formula  space group  theory  result  experimental value
Mn2NiGaN  P4/mmm  PBEsol  lattice constant a 3.713 Å; lattice constant c 3.827 Å; density 7.940 g/cm³; mean distance to the nearest neighbour 2.022 Å; shortest distance from N to its first shell of neighbours 1.857 Å; longest distance from N to its first shell of neighbours 1.913 Å  -
ScGe (scandium monogermanide)  Cmcm  PBEsol  lattice constant a 3.970 Å; lattice constant b 10.01 Å; lattice constant c 3.742 Å; density 5.253 g/cm³; mean distance to the nearest neighbour 2.667 Å; shortest distance from Sc to its first shell of neighbours 2.737 Å  a = 4.007, b = 10.06, c = 3.762 Å (powder, diffraction, on the paper's own axes)